Simulation summary

r²SCAN run on MgRh2Bi4 (space group R-3m), Ag substituting for Mg, 1 in 4 finished: lattice parameter a = 4.507 Å, lattice parameter c = 29.10 Å, doped-site bond distance d_avg, averaged over the 8 nearest neighbours = 2.982 Å, volume change per atom = -0.212 %
MS-B86bl run on Ag₂Al₅ (space group No. 139), neutral missing Al atom (v_Al) (next to 8 Ag and 4 Al), Ag-rich limit, 35-atom supercell (remark: doubtful: it includes the strain energy of another functional's geometry) finished: defect formation energy = 0.13 eV
PBEsol run on MnCu₂Al Heusler alloy(110) slab (space group No. 225), 8.3-Å-thick slab finished: net magnetization = 0.94 μB/atom
LDA run on RhNiP (space group P4/nmm), (100) surface, 8.7 Å film (remark: doubtful: it includes the strain energy of another functional's geometry) finished: E_surf = 2.17 J m-2
r²SCAN run on Zn₂GaMg (space group No. 2) (remark: doubtful: the k-mesh, or the interpolation on it, may be too coarse) finished: lattice parameter a = 2.963 Å, b lattice parameter = 4.795 Å, lattice parameter c = 4.869 Å
HSE06 run on Ta₃Ni (space group No. 223), neutral missing Ta atom (v_Ta), 32-atom host supercell finished: density of electronic states g(E) within roughly 0.4 eV on either side of the Fermi level = 0.583 states/eV per atom
MS2 run on BaBiCuS3 (space group Cmcm) finished: computed band gap = 1.67 eV
vdW-DF3-opt1 run on Ta₂AlC MAX phase(11-20) slab (space group No. 194), 7.7-Å-thick slab finished: vacuum work function = 4.06 eV
r2SCAN+SOC run on La₂Rh₂Pd₄B (space group No. 123), neutral missing Pd atom (v_Pd) (13-fold site), 36-atom host supercell finished: density of electronic states g(E) within roughly 0.4 eV on either side of the Fermi level = 0.194 states/eV per atom
LDA run on Ni₂H (space group No. 164), neutral missing H atom (v_H), 27-atom host supercell finished: density of electronic states g(E) within roughly 0.4 eV on either side of the Fermi level = 1.463 states/eV per atom, spin polarization around the Fermi energy = -22.52 %, net μ_spin per cell = 3.8 μ_B, largest atomic spin magnetic moment = 0.280 μ_B
HSE06 run on NaC₄N₃ (space group No. 2) finished: computed largest energy gap near the Fermi level = 4.949 eV, computed HOMO-LUMO energy gap ΔE_HL = 4.949 eV
PBEsol+DMFT run on NbCo₈ (space group No. 71) finished: largest long-lived d-shell local moment in the paramagnetic state = 0.618 μ_B, maximum instantaneous local moment of a d shell = 1.740 μ_B, ratio of the quasiparticle effective mass to the band mass = 2.005
PBEsol run on LiAlTe2 (space group I-42d) finished: computed band gap = 2.24 eV
PBEsol run on wurtzite CdTe (space group P63mc), (10-10) surface, 4.0 Å film finished: E_surf = 0.23 J m-2
PET-OMAD-S (machine-learned potential) run on Ta₆Nb₂CN₃ (space group No. 10), W-for-Nb substitution (W_Nb), site fraction 1/4 finished: energy of substitution = 1.05 eV
MACE-MPA-0 (machine-learned potential) run on Sc₃BiSbTe (space group No. 5) finished: formation energy = -0.94 eV per atom
r²SCAN run on rock salt ZnS finished: volume = 16.2 Å³/atom; vs measured: ZnS (10-layer polytype, P63mc): volume 19.76 Å³/atom (diffraction)
r²SCAN run on Na₂LiTaS₄ (space group No. 111), neutral Ta-on-Li antisite (Ta_Li), 32-atom host supercell finished: computed largest energy gap near the Fermi level = 1.912 eV, computed HOMO-LUMO energy gap ΔE_HL = 1.050 eV
r²SCAN run on Y₃RhGa₃Si₂(10-10) slab (space group No. 189), 5.9-Å-thick slab finished: density of electronic states g(E) within roughly 0.2 eV on either side of the Fermi level = 0.479 states/eV per atom
PBEsol run on AgCuAu2Sn2 (space group Immm), (001) surface, 6.8 Å film finished: E_surf = 0.74 J m-2
HSE06 run on CsMo₃Te₃, thin (10-10)-oriented layer, approx. thickness 9 Å, Na instead of the outermost Cs finished: computed band gap = 0.00 eV
LDA run on PtNi5 (space group P4/mmm) finished: density of electronic states g(E) within roughly 0.2 eV on either side of the Fermi level = 1.760 states/eV per atom, spin polarization around the Fermi energy = -73.10 %, largest atomic spin magnetic moment = 0.652 μ_B
HSE06 run on Al3GaSe4TeS (space group Pm) finished: mean interatomic distance between gallium and its 4 nearest neighbouring atoms = 2.446 Å, mean interatomic distance between aluminum and its 4 nearest neighbouring atoms = 2.422 Å
r²SCAN run on CoCu₃Sn₆ (space group No. 156) finished: volume = 20.0 Å³/atom